DFT results

Calculations on hexagonal NbB$_2$ (+1% uniaxial deformation along [0001]) with r2SCAN (remark: without LO-TO splitting) yield a highest optical phonon frequency at Γ of 808 cm-1.
With MACE-MPA-0 (machine-learned potential), we obtain for spinel MnCr$_2$S$_4$ (space group Fd$\bar{3}$m, no. 227) (remark: not the ground state; without LO-TO splitting) a highest optical phonon frequency at Γ of 265 cm-1.
Calculations on PbSi$_5$C$_6$ (space group P31m, no. 157) with GFN1-xTB (tight binding) (remark: without LO-TO splitting) yield a highest optical phonon frequency at Γ of 803 cm-1.
Calculations on ordered In$_{0.5}$Ga$_{0.5}$As (space group P3m1, no. 156) (biaxially strained by +1.6% in the (0001) plane, cell otherwise fixed) with GFN1-xTB (tight binding) (remark: without LO-TO splitting) yield a highest optical phonon frequency at Γ of 243 cm-1.
With PBEsol, we obtain for HfZrO4 (space group P-4m2) (+0.8% biaxial strain in the (001) plane) (remark: without LO-TO splitting) a highest optical phonon frequency at Γ of 647 cm-1.
Experiment gives In3P2Sb (alloy, F-43m) a highest zone-centre phonon of 295 cm⁻¹ (film, room-temperature Raman scattering). Calculations on In$_3$P$_2$Sb (space group P3m1, no. 156) with PET-OMAD-S (machine-learned potential) (remark: without LO-TO splitting) yield a highest optical phonon frequency at Γ of 310 cm-1.
With PBEsol, we obtain for CdHgPBr (space group Pmm2) (+1% uniaxial strain along [010]) (remark: without LO-TO splitting) a highest optical phonon frequency at Γ of 364 cm-1.
Calculations on a freestanding sheet of BN (+3% equibiaxial in-plane strain) with MACE-MPA-0 (machine-learned potential) (remark: without LO-TO splitting) yield a highest optical phonon frequency at Γ of 703 cm-1.
With MACE-MPA-0 (machine-learned potential), we obtain for LaScO$_3$ (space group I4/mcm, no. 140) (remark: without LO-TO splitting) a highest optical phonon frequency at Γ of 712 cm-1.
With PBE+D3(BJ), we obtain for B4 MgSe (remark: without LO-TO splitting) a highest optical phonon frequency at Γ of 298 cm-1.
Calculations on Ge7C (space group Pmn21) with LDA (remark: without LO-TO splitting) yield a highest optical phonon frequency at Γ of 570 cm-1.
Calculations on ScSnSe$_2$I (space group I$\bar{4}$m2, no. 119) (+1% uniaxial deformation along [001]) with PBE (remark: without LO-TO splitting) yield a highest optical phonon frequency at Γ of 240 cm-1.
Calculations on WAs$_2$ (space group P6$_2$22, no. 180) with PBEsol (remark: without LO-TO splitting) yield a highest optical phonon frequency at Γ of 237 cm-1.
With LDA, we obtain for K4CuCrS4 (space group I222) (remark: without LO-TO splitting) a highest optical phonon frequency at Γ of 358 cm-1.
Calculations on Zr$_2$Au (space group I4/mmm, no. 139) with r2SCAN (remark: without LO-TO splitting) yield a highest optical phonon frequency at Γ of 216 cm-1.
Calculations on Zn2GaIn3O8 (space group R-3m) with MACE-MPA-0 (machine-learned potential) (remark: without LO-TO splitting) yield a highest optical phonon frequency at Γ of 579 cm-1.